First-principles data

MoSTe, 2D sheet, +3% biaxial strain in its plane / PBEsol / energy relative to the unstrained cell: 22.28 meV/atom / mean in-plane stress, positive in tension: 3.683 N/m
Mg3ZnO4 (space group Cmmm), +2.4% biaxial strain in the (001) plane / PBEsol / volume: 10 Å³ per atom
FeAlP₂S₆, 2D sheet, +2.4% uniaxial strain along a shortest lattice vector, other dimensions held / PBEsol / mean distance to the nearest neighbour: 2.150 Å / height between the outermost atoms: 2.989 Å / shortest distance from Fe to its first shell of neighbours: 2.451 Å / longest distance from Fe to its first shell of neighbours: 2.484 Å
ordered Hf₀.₂₅Zr₀.₇₅O₂ (space group P4̄m2, no. 115) / rev-vdW-DF2 (remark: doubtful) / hole mass (harmonic mean over directions): 1.661 m_e
wurtzite Si₀.₅Ge₀.₅ (space group P6₃mc, no. 186), +1% biaxial strain in the (0001) plane / LDA / lowest optical phonon at the zone centre (negative if imaginary): 64.47 cm⁻¹
α-CsCl (space group Pm-3m), +1.5% biaxial strain in the (001) plane, other dimensions held / PET-OMat-S (machine-learned potential) (remark: without LO-TO splitting) / highest zone-center phonon frequency: 66 cm⁻¹ [experimental value: CsCl (Pm-3m): highest zone-centre phonon 101 cm⁻¹ (film, far-infrared transmission)]
Ni₂YSi₂ (space group I4/mmm, no. 139) / PET-MAD-S 1.6 (machine-learned potential) / volume: 15 Å³ per atom [experimental value: volume 14.97 Å³/atom (diffraction)]
Fe₂Sc₃Si₃ (space group Cmcm, no. 63), +1.12% shear strain between [100] and [010] / TPSS / calculated band gap: 0.0 eV
WMo2 (space group C2/m), +1% biaxial strain in the (001) plane / EAM (force field) / volume: 16 Å³ per atom
FePd (space group P6̄m2, no. 187) / EAM (force field) / elastic constant C44: 36.25 GPa / Poisson's ratio (Hill average): 0.367 / longitudinal speed of sound in a polycrystal: 4.685 km/s / transverse speed of sound in a polycrystal: 2.145 km/s / elastic Debye temperature: 303.7 K
Cu (space group Fm-3m) / SevenNet-0 (machine-learned potential) / bulk modulus: 143 GPa [experimental value: bulk modulus 137 GPa (fcc)]
Fe₂YLaO₆ (space group Pmc2₁, no. 26) / r2SCAN / net magnetic moment: 0.0 μB per atom
Th2SbN2 (space group I4/mmm), -1% biaxial strain in the (001) plane / r2SCAN / density of states within about 0.2 eV of the Fermi level: 0.178 states/eV per atom / energy relative to the unstrained cell: 2.824 meV/atom / mean in-plane stress, positive in tension: -2.008 GPa
In₃BP₂As₂ (space group R3m, no. 160) / PET-OMAD-S (machine-learned potential) / volume: 23 Å³ per atom
Pd (palladium) / PBEsol / density of states within about 0.2 eV of the Fermi level: 2.137 states/eV per atom / mean Fermi velocity: 2.966 10⁵ m/s / shear modulus (Hill average): 51.68 GPa / Young's modulus (Hill average): 143.1 GPa / elastic constant C11: 245.7 GPa / elastic constant C12: 186.5 GPa [experimental value: shear modulus 43 GPa (polycrystal), Young's modulus 123 GPa (polycrystal, conventional grain size), C11 234.1 GPa (0 K, low-temperature limit), C12 176 GPa (fcc, 298 K)]
InN (indium nitride) / GFN1-xTB (tight binding) / shear modulus (Hill average): 28.57 GPa / Young's modulus (Hill average): 76.25 GPa / elastic constant C11: 118.8 GPa / elastic constant C12: 56.96 GPa / elastic constant C13: 52.34 GPa / elastic constant C33: 131.0 GPa [experimental value: C12 104 GPa (wurtzite, 300 K); InN (P63mc): C11 225 GPa (film, grazing-incidence inelastic x-ray scattering), C13 108 GPa (film, grazing-incidence inelastic x-ray scattering), C33 265 GPa (film, grazing-incidence inelastic x-ray scattering)]
ordered MgSn₀.₅Ge₀.₅O₃ (space group R3, no. 146) / GW (G0W0@PBEsol) / calculated band gap: 4.9 eV
SnInTe₂ (space group P4/mmm, no. 123) / r2SCAN / formation energy: -0.3 eV per atom
1T-HfSe2 (space group P-3m1) / PBE+D3(BJ) / volume: 24 Å³ per atom
BiFeCaSrO₆ (space group F4̄3m, no. 216) / PBE / density of states within about 0.2 eV of the Fermi level: 0.315 states/eV per atom / spin polarisation near the Fermi level: -80.86 % / largest spin moment on one atom: 2.434 μB
In2GaP3 (space group Imm2), +1.5% uniaxial strain along [100] / LDA / mean electron effective mass: 0.07 electron masses
Ni₄Co₂FeMn (space group Pmm2, no. 25), -0.5% biaxial strain in the (010) plane / PBE / density of states within about 0.2 eV of the Fermi level: 0.896 states/eV per atom / spin polarisation near the Fermi level: -30.27 % / largest spin moment on one atom: 3.241 μB / energy relative to the unstrained cell: 0.415 meV/atom / mean in-plane stress, positive in tension: -1.166 GPa
GeSi2 (space group P3m1), -3% uniaxial strain along [0001] / r²SCANh / calculated band gap: 0.9 eV
ordered WS₁.₅Te₀.₅ (space group Pmc2₁, no. 26), -3.6% uniaxial strain along [100], other dimensions held / HSE06@PBE / calculated band gap: 1.2 eV